Simulation summary

Q: What does LDA (VWN) give for a (010) film of TiSi (about 13 Å thick, with Hf for the outermost Ti)?
A: The density of electronic states g(E) within roughly 0.2 eV on either side of the Fermi level is 0.627 states/eV per atom.

Q: What does WC give for a neutral Ba vacancy in beta-BaFe$_{2}$S$_{4}$ (#87) (28-atom supercell)?
A: The total spin magnetic moment of the cell is 0.003 μ_B and the maximum local spin moment is 2.408 μ_B.

Q: What does PBEsol give for ScCu3In2O6 (C2/m) (remark: doubtful)?
A: The directional harmonic mean hole mass ⟨1/m$_{h}$*⟩⁻¹ is 2.737 mₑ.

Q: What does PBE give for the (10$\bar{1}$0) surface plane of ordered Ta$_{0.5}$Nb$_{0.5}$C (#166) (slab thickness = 4.6 Å)?
A: The density of electronic states g(E) within roughly 0.2 eV on either side of the Fermi level is 0.484 states/eV per atom.

Task: estimate the PBE+D3(BJ) result for a Sc-for-Ti substitution in TiMoS$_{4}$ (#187) (1 of 4 replaced).
Answer: length of lattice vector a 3.252 Å, c 11.69 Å, average bond length at the dopant site (6 nearest neighbors) 2.488 Å and relative change in volume per atom 0.658 %

Q: What does PBEsol give for a (111)-oriented film of Ag$_{3}$Au (slab thickness of about 7 Å)?
A: The density of electronic states g(E) within roughly 0.2 eV on either side of the Fermi level is 0.499 states/eV per atom.

Task: estimate the PET-OMat-S (machine-learned potential) result for a neutral Hg vacancy (site 2 of 3) in ordered Hg$_{0.5}$Cd$_{0.5}$S (#8) (36-site supercell, all Δμ = 0 relative to the elemental phases).
Answer: defect formation energy 2.39 eV

Task: estimate the PBE result for NiFe (#187) (remark: doubtful: it includes the strain energy of another functional's geometry).
Answer: formation energy from the elements 0.01 eV atom⁻¹

Q: What does PBE give for the (311) surface plane of Al$_{2}$Ru (#225) (slab thickness = 12.2 Å) (remark: doubtful: it includes the strain energy of another functional's geometry)?
A: The γ$_{surf}$ is 1.80 J m-2.

Task: estimate the LDA result for the (100) surface of LaAlO3 (I4/mcm) (10.8 Å film).
Answer: conduction band minimum below the vacuum level 3.06 eV

Q: What does PBE give for the (110) surface plane of chromatite (CaCrO$_{4}$) (slab thickness = 7.8 Å) (remark: doubtful)?
A: The IP is 7.41 eV.

Task: estimate the PBEsol result for the (010) surface plane of InGa$_{2}$P$_{3}$ (#44) (slab thickness = 11.8 Å).
Answer: calculated direct band gap 1.426 eV

Task: estimate the PBE result for Au$_{2}$Ni$_{3}$Sn$_{2}$ (#12).
Answer: length of lattice vector a 12.04 Å, unit-cell edge length b 4.051 Å, c 5.282 Å, ρ 10.96 g/cm^3, average nearest-neighbor distance 2.595 Å and conventional unit cell angle β 108.2 deg

Task: estimate the PBEsol result for the (11-20) surface of MgZnO2 (R-3m) (6.0 Å film).
Answer: conduction band minimum below the vacuum level 3.85 eV

Q: What does PBE give for a (001)-oriented film of PdGe (slab thickness of about 10 Å)?
A: The density of electronic states g(E) within roughly 0.2 eV on either side of the Fermi level is 0.519 states/eV per atom.

Q: What does r²SCAN0 give for GeSc2Se2S2 (Imm2)?
A: The calculated energy gap is 2.30 eV.

Q: What does optB88-vdW give for AgIn (#12) (remark: doubtful: it includes the strain energy of another functional's geometry)?
A: The formation energy from the elements is 0.04 eV atom⁻¹.

Task: estimate the r²SCAN+D3(BJ) result for a sheet of rhombohedral BiI3 (R-3) (2 layers).
Answer: IP 6.69 eV
When BiI3 (R-3) is measured, the ionisation energy is 6.3 eV (film, ultraviolet photoelectron spectroscopy).

Task: estimate the PBEsol result for the (110) surface plane of zinc-blende BP (#216) (slab thickness = 8.0 Å) (remark: doubtful: it includes the strain energy of another functional's geometry).
Answer: γ$_{surf}$ 2.18 J m-2

Task: estimate the r2SCAN result for a Si-for-Al substitution (next to 3 As and 1 Sb) in GaAl$_{4}$As$_{3}$Sb$_{2}$ (#8) (1 of 12 replaced).
Answer: length of lattice vector a 7.184 Å, unit-cell edge length b 20.65 Å, c 4.205 Å, average bond length at the dopant site (4 nearest neighbors) 2.499 Å and relative change in volume per atom 0.016 %

Q: What does PBE give for Cd3F2BrCl3 (Fmm2)?
A: The mean interatomic distance between chlorine and its 3 nearest neighbouring atoms is 2.674 Å.

Q: What does r2SCAN give for a Si-for-Be substitution in antifluorite Be$_{2}$B (#225) (1 of 32 replaced) (remark: doubtful: it includes the strain energy of another functional's geometry)?
A: The substitution energy is -1.06 eV.

Task: estimate the PET-OMat-S (machine-learned potential) result for YAl2InN4 (P2/m).
Answer: mean atomic volume 11.1 Å³ per atom

Q: What does r2SCAN give for Ge2BiSbS5 (Cm) (remark: doubtful: the cell and its end members may not have kept one structure)?
A: The ΔE$_{mix}$ vs. Cm Ge$_{2}$Sb$_{2}$S$_{5}$ and Cm Ge$_{2}$Bi$_{2}$S$_{5}$ is 1.657 meV/atom.

Task: estimate the PBEsol result for the (100) surface of Cu2CdTiS4 (I-42m) (13.6 Å film).
Answer: calculated direct band gap 0.755 eV

Q: What does PBE+D3(BJ) give for an atomically thin sheet of Sb$_{4}$SSe$_{2}$Te$_{3}$ (#8) (1L) (remark: doubtful)?
A: The IP is 4.87 eV.

Task: estimate the HSE06 result for a neutral Ga vacancy (site 2 of 3) in ordered In$_{0.5}$Ga$_{0.5}$N (#8) (36-atom supercell).
Answer: calculated occupied-unoccupied gap 0.196 eV, total spin magnetic moment of the cell 3 μ_B and maximum local spin moment 0.609 μ_B

Task: estimate the LDA result for HfSnSe2S2 (P1) (remark: doubtful: the gap is so narrow that the bands may be crossed or inverted).
Answer: calculated energy gap 0.04 eV

Q: What does PBEsol give for a neutral S-on-Pb antisite (next to 6 S) in Pb3Sn3S5Se (Cm) (36-atom cell)?
A: The calculated occupied-unoccupied gap is 0.000 eV.

Q: What does PBEsol give for Rb2KAsCl3F3 (Fmm2)?
A: The calculated energy gap is 3.42 eV.

Q: What does optB88-vdW give for neutral Ru on the Pt site (next to 7 Pt and 5 Ru) in Ru$_{3}$Pt$_{5}$ (#12) (24-atom supercell)?
A: The density of electronic states g(E) within roughly 0.4 eV on either side of the Fermi level is 1.059 states/eV per atom.

Task: estimate the PBE+D3(BJ) result for Ge$_{3}$SnSi$_{2}$N$_{8}$ (#166).
Answer: calculated energy gap 1.19 eV